Fe4Te3S5 (R3)
functional: PET-OMat-S (machine-learned potential)
K0: 128 GPa

ordered Mg₀.₅Zn₀.₅O (C2/m, No. 12), (100)-oriented surface, film 12.9 angstroms in thickness
functional: AM05
electron affinity: 2.64 eV

ordered Si₀.₅Ge₀.₂₅Sn₀.₂₅ (R3m, No. 160), (112̄0)-oriented surface, 6.1 Å film with H-terminated surfaces
functional: DFT (PBE)
calculated lowest direct bandgap: 1.438 eV

BaMn₂P₂, (101)-oriented slab, ~7 Å thick, outermost P replaced by Sb
functional: DFT (PBE)
DOS near EF (about ±0.2 eV): 0.761 states/eV per atom
spin polarisation of the electronic states near the Fermi level: -26.38 %
highest spin moment of any atom: 2.890 μB

ordered Ga₀.₅Al₀.₅P (R3m, No. 160)
functional: DFT (PBE)
direction-averaged optical dielectric constant: 9.341
directionally averaged long-wavelength refractive index: 3.056

Al₃PN₂ (Cmc2₁, No. 36), (110)-oriented surface, film 5.0 angstroms in thickness
functional: PBE+D3(BJ)
electron affinity: 4.03 eV

ordered Cd₀.₅Zn₀.₅Se (P3m1, No. 156), I substitutional on Se (I_{Se}) (next to 3 Cd and 1 Zn), 1/18 substitution
functional: DFT (PBE)
a: 4.231 Å
c lattice constant: 7.012 Å
average nearest-neighbor distance at the 4-coordinate dopant site: 2.961 Å
volumetric strain based on volume per atom: 2.657 %

fergusonite YNbO₄, (110)-oriented surface, film 14.4 angstroms in thickness
functional: DFT (PBE)
electron affinity: 1.94 eV

TlGaTe2 (I4/mcm), (101) surface, 7.9 Å film
functional: DFT (PBEsol)
surface energy per unit area: 0.38 J/m²

zinc-blende AlP, (110)-oriented surface, film 5.8 angstroms in thickness
functional: DFT (PBE)
calculated band gap: 0.44 eV
expt.: bulk AlP (zincblende, F-43m): band gap 2.45 eV (298 K, indirect)

ordered NbAl₀.₅Ga₂.₅ (Cmmm, No. 65)
functional: MACE-MPA-0 (machine-learned potential)
K0: 146 GPa

TaMoC₂ (P6̄m2, No. 187)
functional: r2SCAN meta-GGA
a: 2.977 Å
c lattice constant: 5.697 Å
mass density: 11.43 g/cm³
mean nearest-neighbor separation: 2.215 Å
separation of the closest pair of atoms: 2.196 Å

WO₂ (P6₃/mmc, No. 194)
functional: rev-vdW-DF2
mean atomic volume: 11.6 Å^3/atom
expt.: WO2 (P21/c): volume 11.09 Å³/atom (diffraction)

Hf2MoSiC4 (P3m1)
functional: DFT (PBE)
DOS near EF (about ±0.4 eV): 0.282 states/eV per atom

TiSnS₄ (Imma, No. 74), (110)-oriented surface, film 5.1 angstroms in thickness
functional: DFT (PBE)
electron affinity: 5.17 eV

α-Ga2O3 (R-3c), (0001) surface, 4.5 Å film
functional: PBEsol+D3
calculated lowest direct bandgap: 2.380 eV
expt.: bulk Ga2O3 (α (corundum), R-3c): smallest direct gap 5.3 eV

Hf₂Nb₄B₅ (C2, No. 5)
functional: DFT (PBE)
mass density: 8.551 g/cm³
mean nearest-neighbor separation: 2.281 Å
a: 5.712 Å
cell length b: 9.877 Å
c lattice constant: 5.742 Å
β (conventional cell): 110.2 deg

Zn₂CdF₂Br₄ (I4/mmm, No. 139)
functional: r2SCAN meta-GGA
remark: doubtful: it includes the strain energy of another functional's geometry
E_form: -1.45 eV per atom

Mg2Zn3O5 (R3m)
functional: PW91
calculated largest gap near EF: 1.478 eV
calculated E_LUMO − E_HOMO: 1.478 eV
expt.: Zn0.6Mg0.4O (alloy, wurtzite, P63mc): optical gap 4.35 eV (film, 298 K, direct-gap plot, excitonic edge, barrier layer, optical transmittance)

Zr₂Si (I4/mcm, No. 140), Sc substitutional on Zr (Sc_{Zr}), 1/16 substitution
functional: DFT (PBEsol)
a: 6.563 Å
c lattice constant: 5.264 Å
average nearest-neighbor distance at the 15-coordinate dopant site: 3.193 Å
volumetric strain based on volume per atom: 0.094 %

ScAlO3 (R3c)
functional: DFT (PBE)
mean atomic volume: 10.1 Å^3/atom
expt.: ScAlO3 (Pnma): volume 9.30 Å³/atom (293 K, diffraction)

MgZn3O4 (P3m1), Ag substituting for Zn (site 4 of 6), 5.56% Ag
functional: r2SCAN meta-GGA
a: 3.262 Å
c lattice constant: 20.84 Å
average nearest-neighbor distance at the 4-coordinate dopant site: 2.230 Å
volumetric strain based on volume per atom: 1.196 %

NaFeN (Cmc2₁, No. 36), neutral vacant Fe site (Va_{Fe}), -1% biaxial strain in the (101̄0) plane of the ordered structure, 24-atom supercell
functional: DFT (PBE)
avg. 1NN radial relaxation around the defect (+ outward, − inward): 0.143 Å
maximum host-atom displacement: 0.426 Å

CaCdS₂O₈ (Amm2, No. 38)
functional: vdW-DF2
electron band mass: 0.52 m0